DFT results

At the DFT-r2SCAN level, orthorhombic PdCuLiO2 (Cmcm, #63) shows a formation energy of -1.04 eV/atom. According to DFT-r2SCAN, CaZr2Se4 (P2/m) has a volume of 24.9 Å³/atom. According to DFT-r2SCAN, RbBr5 (P63/mmc) has an electronic permittivity of 6.40. At the r2SCAN+rVV10 level, HgCdCr2O8 (C2/m) shows a calculated band gap of 2.04 eV. According to DFT-HSE06, cubic Sr3AsCl3 (Pm-3m, #221) has a formation energy of -2.21 eV/atom. In experiments on ZrNCl (R-3m), the smallest direct gap is 3.4 eV (at an unstated temperature, by optical absorption). At the HSE06+D3 level, FeOCl-type ZrNCl shows a calculated least direct gap of 2.94 eV, a density of 4.11 g/cm³ and an energy above competing phases of 72 meV/atom. At the r2SCAN+rVV10 level, rhombohedral Ga4SeS3 (R3m, #160) shows a volume of 22.4 Å³/atom. In the lab, PbI2 (P-3m1) shows a static permittivity of 20.8 (at 0.5-1 MHz). At the r2SCAN+rVV10 level, orthorhombic PbI2 (Pnma, #62) shows a static dielectric constant of 30.4. At the DFT-r2SCAN level, hexagonal SnNaP (P63mc, #186) shows a volume of 26.3 Å³/atom. As measured, LiBF4 (orthorhombic) has a density of 1.967 g/cm³. According to DFT-r2SCAN, orthorhombic LiBF4 (Cmcm, #63) has a density of 2.53 g/cm³ and a cohesive energy of 5.05 eV/atom. At the vdW-DF-cx level, tetragonal NbSiSb (P4/nmm, #129) shows a density of 7.44 g/cm³, an energy above competing phases of -31 meV/atom and a states at Fermi level of 0.17 per eV per atom. According to r2SCAN+rVV10, averaged at 300 K, rhombohedral HfCu2Br6 (R-3, #148) has a mean hole mass of 2.72 mₑ. At the an independent-particle absorption spectrum (r2SCAN, shifted to HSE06's gap) level, monoclinic AlMg4NaP4 (C2/m, #12) (gap: HSE06, wavelength: 450, thickness: 500) shows a calculated height of the onset of absorption above the band gap of 0.37 eV, a refractive index at 450 nm of 3.44 and a birefringence at 450 nm of 0.278. According to DFT-r2SCAN, tetragonal Ni2MgSi2 (I4/mmm, #139) has a magnetic moment of 0.00 μB/atom. At the DFT-HSE06 level, tetragonal AlCuGe2As4 (I-4, #82) shows a volume of 22.2 Å³/atom. According to r2SCAN+rVV10, Tl3MoH5TeO9 (P1) has a density of 5.95 g/cm³, an energy above competing phases of 34 meV/atom and a cohesive energy of 4.04 eV/atom. According to the Bethe-Salpeter equation (on r2SCAN's bands), rhombohedral NaKH2 (R-3m, #166) has a binding energy of the lowest singlet exciton by the Bethe-Salpeter equation of 1.111 eV, a height of the first bright exciton above the lowest singlet of 0.000 meV, a separation of the lowest singlet from the first that isn't dark of 0.000 meV, a total oscillator strength of the first bright exciton of 11.32 per nm³, a best-polarised oscillator strength of the first bright exciton of 17.0 per nm³ and a height of the lowest singlet exciton above the lowest triplet of 393.2 meV. At the r2SCAN+rVV10 level, trigonal K2BH4 (P3m1, #156) shows a width of the clear window above the lowest plasmon of 4.83 eV, a width of the hyperbolic range of photon energy of 1.63 eV, a chroma C* of 35, a lightness L* of 59, a redness a* of 10 and a yellowness b* of 34. According to r2SCAN+rVV10, tetragonal CaKSb (P4/nmm, #129) has a volume of 38.4 Å³/atom. At the r2SCAN+rVV10 level, monoclinic Tl2Se3 (C2/c, #15) shows a density of 7.78 g/cm³, an energy above competing phases of 36 meV/atom and a cohesive energy of 2.82 eV/atom. According to PET-MAD, anharmonic (SCPH), static frequency at 300 K, on a structure that the potential relaxed and DFT didn't, AlB2-type Al2Th (temperature: 300) has a static frequency of the lowest optical mode at Γ at 300 K by SCPH in a learned potential of 186 cm⁻¹. At the DFT-r2SCAN level, triclinic Cu2As3P (P-1, #2) shows an electronic permittivity of 18.36, a lowest optical vibration at Γ of 61 cm⁻¹ and a highest vibration at Γ, with the longitudinal shift of 361 cm⁻¹. Measurements on CuKF3 (I4/mcm) find a volume of 13.49 Å³/atom (diffraction). At the r2SCAN+rVV10 level, tetragonal CuKF3 (I4/mcm, #140) shows a volume of 13.0 Å³/atom. According to r2SCAN+D4, orthorhombic HgCuSBr (Pmc21, #26) has a magnetic moment of 0.00 μB/atom.